Calculated properties

Formula; Space group; System; Theory; Remark; Result; experiment
LaB6; Pm-3m; +4.5% shear strain between [110] and [001]; PET-OMat-S (machine-learned potential); -; "energy difference ΔE with respect to the unstrained lattice 5.109 meV per atom; shear stress σs 3.680 GPa"; -
HfZrSn2Se8; -; sheet; DFT-LDA; -; calculated band gap 0.00 eV; -
Ti6CP5; P2/m; -; SevenNet-l3i5 (machine-learned potential); -; formation energy per atom -1.13 eV per atom; -
ordered Ta0.25Nb0.75N; C2; +2.25% shear strain between [100] and [001]; rVV10; -; calculated Eg^dir 0.573 eV; -
willemite-II Si3N4; -; at 6 GPa; GGA-PBEsol; -; "length of lattice vector a 6.409 angstrom; mass density 3.539 g/cm³; ⟨dNN⟩ 1.736 angstrom; smallest first-neighbour distance of nitrogen 1.736 angstrom; maximum distance from N to its first-shell neighbors 1.736 angstrom; volumetric strain -2.193 %"; Si3N4 (hexagonal) at ambient pressure: density 3180 kg/m³
Ni2Zn2SbAs; P4mm; -; GGA-PBEsol; without LO-TO splitting; ω_max(Γ) 234 1/cm; -
SnTi2Ba3O9; Cmmm; at 10 GPa; GGA-PBE; doubtful; hole conductivity effective mass (directional harmonic mean) 1.192 m₀; -
MoTiN2; P63/mmc; -; GGA-PBE; -; density of states N(E) averaged over approximately EF ± 0.2 eV 0.406 states/eV per atom; -
Mn2CuAuSb2; Cm; +0.5% uniaxial strain along [001]; GGA-PBE; -; atomic volume 20.6 Å³/atom; -
NbSnPb2O6; P4/mmm; -; DFT-LDA; -; density of states N(E) averaged over approximately EF ± 0.2 eV 0.343 states/eV per atom; -
ZrSSe; P3m1; -1.2% uniaxial strain along [11-20]; PET-OMAD-S+D3(BJ) (machine-learned potential); -; "energy difference ΔE with respect to the unstrained lattice 1.138 meV per atom; tension-positive uniaxial stress -1.364 GPa"; -
BiTaBa6Na2O12; R-3; -; PBE0@PBE; -; calculated band gap 4.61 eV; -
Si2GeN4; P21/m; -1% uniaxial strain along [100]; HSE06@PBE; -; calculated Eg^dir 5.559 eV; -
ordered Ga0.125Al0.875N; P4/mmm; -; HSE06@PBE; -; calculated band gap 4.03 eV; -
SiGe; P3m1; at 3 GPa; PET-MAD-S 1.6 (machine-learned potential); -; atomic volume 20.7 Å³/atom; -
ScGaN2; R-3m; -3% uniaxial strain along [11-20]; GGA-PBEsol; -; calculated band gap 1.29 eV; -
In2NiAg; Pmm2; at 16 GPa; r2SCAN+rVV10; -; "density of states N(E) averaged over approximately EF ± 0.2 eV 0.345 states/eV per atom; average Fermi velocity 7.902 10⁵ m/s"; -
RuPbO3; Pm-3m; -; HSEsol; -; calculated band gap 0.00 eV; -
Cr2CaCGe; Cmcm; -; GGA-PBE; -; net spin moment 0.00 μB per atom; -
AlGa2Sb3; I-4m2; -3% biaxial strain in the (001) plane; GGA-PBEsol; -; (001) out-of-plane strain 2.779 %; -
Re2Cr2O9; Fdd2; -; PBE+U; -; net spin moment 0.00 μB per atom; -
SnCu2Ag; F-43m; -; GGA-PBE; -; "density of states N(E) averaged over approximately EF ± 0.2 eV 0.233 states/eV per atom; average Fermi velocity 11.38 10⁵ m/s"; -
InBAl2As4; Pm; -; PET-MAD-S 1.6 (machine-learned potential); -; formation energy per atom -0.27 eV per atom; -
Ta2GaScO8; Imm2; at 7.5 GPa; GGA-PBE; -; "length of lattice vector a 6.599 angstrom; b-axis length 6.661 angstrom; c 6.176 angstrom; mass density 7.396 g/cm³; ⟨dNN⟩ 1.969 angstrom; smallest first-neighbour distance of tantalum 1.929 angstrom"; -
L12 PdFe3; -; -; revPBE; -; "density of states N(E) averaged over approximately EF ± 0.2 eV 1.152 states/eV per atom; average Fermi velocity 3.071 10⁵ m/s; spin polarization around the Fermi energy -74.08 %; maximum local spin moment 2.715 Bohr magnetons"; -
FePI; Pmn21; on the lattice of FeAsI; LDA (VWN); -; calculated Eg^dir 0.634 eV; -
ellisite (Tl3AsS3); -; -; TPSS; -; atomic volume 27.2 Å³/atom; volume 26.41 Å³/atom (diffraction)
Sn3SrBa2O9; Cmmm; -; GGA-PBE; -; formation energy per atom -2.04 eV per atom; -
Ti4CN3; Pmmm; at 3 GPa; GGA-PBE; -; density of states N(E) averaged over approximately EF ± 0.4 eV 0.353 states/eV per atom; -
ordered LiTa0.5Nb0.5O3; R3; at 4 GPa; GGA-PBEsol; -; atomic volume 10.2 Å³/atom; -
CuPt-ordered GaP0.5As0.5; -; +0.75% biaxial strain in the (0001) plane; GFN1-xTB (tight binding); without LO-TO splitting; ω_max(Γ) 302 1/cm; -
BaAu2; P6/mmm; -; GGA-PBEsol; -; formation energy per atom -0.67 eV per atom; -